crystal	space group	experiment	theory	result
SrN2I2	C2/m	-	r2SCAN+rVV10 shifted to the HSE06 gap	refractive index at long wavelengths 1.72; electronic permittivity 2.95; refractive index at 589 nm 1.76; birefringence at long wavelengths 0.074; birefringence at 589 nm 0.079; Abbe number 27
NaCmNb4O12	I4/mmm	-	r2SCAN shifted to the HSE06 gap	refractive index at long wavelengths 2.24; electronic permittivity 5.01; refractive index at 589 nm 2.33; birefringence at long wavelengths 0.010; birefringence at 589 nm 0.005; Abbe number 18
Sr2GeSe2S2	Ama2	-	r2SCAN+rVV10 shifted to the HSE06 gap	refractive index at long wavelengths 2.29; electronic permittivity 5.25; refractive index at 589 nm 2.40; birefringence at long wavelengths 0.094; birefringence at 589 nm 0.115; Abbe number 15
C18H24CuN2O12	P-1	-	r2SCAN+rVV10 shifted to the HSE06 gap	refractive index at long wavelengths 1.73; electronic permittivity 2.98; refractive index at 589 nm 1.78; birefringence at long wavelengths 0.439; birefringence at 589 nm 0.511; Abbe number 19
Pm6WO12	R-3	-	r2SCAN shifted to the HSE06 gap	refractive index at long wavelengths 2.04; electronic permittivity 4.17; refractive index at 589 nm 2.09; birefringence at long wavelengths 0.040; birefringence at 589 nm 0.042; Abbe number 30
ZnMnSiO4	Cmcm	-	r2SCAN+U shifted to the HSE06 gap	refractive index at long wavelengths 1.80; electronic permittivity 3.24; refractive index at 589 nm 1.82; birefringence at long wavelengths 0.036; birefringence at 589 nm 0.037; Abbe number 46
KLiTlBi	R3m	-	r2SCAN+rVV10 shifted to the HSE06 gap	refractive index at long wavelengths 3.55; electronic permittivity 12.6; refractive index at 589 nm 4.43; birefringence at long wavelengths 0.295; birefringence at 589 nm 1.083; onset of direct absorption at 1 per μm 1.22 eV
CoF2	Pbcn	CoF2 (P42/mnm): refractive index 1.524 (at 589 nm, middle principal value); CoF2 (rutile, P42/mnm): electronic permittivity 2.25 (single crystal, in the basal plane, 300 K, infrared reflectivity)	r2SCAN+U shifted to the HSE06 gap	refractive index at long wavelengths 1.55; electronic permittivity 2.39; refractive index at 589 nm 1.56; birefringence at long wavelengths 0.029; birefringence at 589 nm 0.030; Abbe number 67
C20H18Br2O4	P-1	-	r2SCAN+rVV10 shifted to the HSE06 gap	refractive index at long wavelengths 1.81; electronic permittivity 3.26; refractive index at 589 nm 1.87; birefringence at long wavelengths 0.259; birefringence at 589 nm 0.318; Abbe number 16
TaP2O7	P21	-	r2SCAN shifted to the HSE06 gap	refractive index at long wavelengths 1.73; electronic permittivity 2.99; refractive index at 589 nm 1.98; birefringence at long wavelengths 0.099; birefringence at 589 nm 0.535; onset of direct absorption at 1 per μm 1.85 eV
Li2SiSeS2	Cmc21	-	r2SCAN shifted to the HSE06 gap	refractive index at long wavelengths 2.11; electronic permittivity 4.45; refractive index at 589 nm 2.18; birefringence at long wavelengths 0.069; birefringence at 589 nm 0.086; Abbe number 21
CoTe2O5	Pnma	-	r2SCAN+U shifted to the HSE06 gap	refractive index at long wavelengths 2.11; electronic permittivity 4.44; refractive index at 589 nm 2.18; birefringence at long wavelengths 0.123; birefringence at 589 nm 0.144; Abbe number 20
Tb3InS6	Pnnm	-	r2SCAN shifted to the HSE06 gap	refractive index at long wavelengths 2.67; electronic permittivity 7.13; refractive index at 589 nm 2.90; birefringence at long wavelengths 0.078; birefringence at 589 nm 0.140; onset of direct absorption at 1 per μm 2.40 eV
Rb3NpSb3Se8	R-3m	-	r2SCAN+rVV10 shifted to the HSE06 gap	refractive index at long wavelengths 2.86; electronic permittivity 8.15; refractive index at 589 nm 3.33; birefringence at long wavelengths 0.392; birefringence at 589 nm 0.657; onset of direct absorption at 1 per μm 1.91 eV
K5AgP2	P63/mmc	-	r2SCAN+rVV10 shifted to the HSE06 gap	refractive index at long wavelengths 2.37; electronic permittivity 5.63; refractive index at 589 nm 3.04; birefringence at long wavelengths 0.487; birefringence at 589 nm 1.071; onset of direct absorption at 1 per μm 1.88 eV
Li2CaGeCl6	C2/c	-	r2SCAN+rVV10 shifted to the HSE06 gap	refractive index at long wavelengths 1.80; electronic permittivity 3.23; refractive index at 589 nm 1.84; birefringence at long wavelengths 0.046; birefringence at 589 nm 0.054; Abbe number 27
Pb4Sn3WO13	R3m	-	r2SCAN shifted to the HSE06 gap	refractive index at long wavelengths 2.32; electronic permittivity 5.37; refractive index at 589 nm 2.44; birefringence at long wavelengths 0.059; birefringence at 589 nm 0.083; onset of direct absorption at 1 per μm 3.05 eV
Cd3PI2Cl	Pm	-	r2SCAN+rVV10 shifted to the HSE06 gap	refractive index at long wavelengths 2.21; electronic permittivity 4.88; refractive index at 589 nm 2.39; birefringence at long wavelengths 0.031; birefringence at 589 nm 0.074; onset of direct absorption at 1 per μm 2.29 eV
CeCuSe2	P21/c	-	r2SCAN shifted to the HSE06 gap	refractive index at long wavelengths 2.90; electronic permittivity 8.38; refractive index at 589 nm 3.10; birefringence at long wavelengths 0.139; birefringence at 589 nm 0.257; onset of direct absorption at 1 per μm 1.70 eV
AsP2O7	P1	-	r2SCAN shifted to the HSE06 gap	refractive index at long wavelengths 1.72; electronic permittivity 2.95; refractive index at 589 nm 1.74; birefringence at long wavelengths 0.033; birefringence at 589 nm 0.036; Abbe number 39
LiMnAs	P4/nmm	-	r2SCAN shifted to the HSE06 gap	refractive index at long wavelengths 2.91; electronic permittivity 8.44; refractive index at 589 nm 3.49; birefringence at long wavelengths 0.202; birefringence at 589 nm 0.389; onset of direct absorption at 1 per μm 2.12 eV
CaMg3O4	Cmmm	-	r2SCAN shifted to the HSE06 gap	refractive index at long wavelengths 1.76; electronic permittivity 3.08; refractive index at 589 nm 1.78; birefringence at long wavelengths 0.004; birefringence at 589 nm 0.004; Abbe number 54
Tl2H2S	C2/m	-	r2SCAN+rVV10 shifted to the HSE06 gap	refractive index at long wavelengths 2.44; electronic permittivity 5.94; refractive index at 589 nm 2.92; birefringence at long wavelengths 0.173; birefringence at 589 nm 0.557; onset of direct absorption at 1 per μm 1.97 eV
Rb4KF5	I4/m	-	r2SCAN shifted to the HSE06 gap	refractive index at long wavelengths 1.43; electronic permittivity 2.03; refractive index at 589 nm 1.43; birefringence at long wavelengths 0.000; birefringence at 589 nm 0.000; Abbe number 95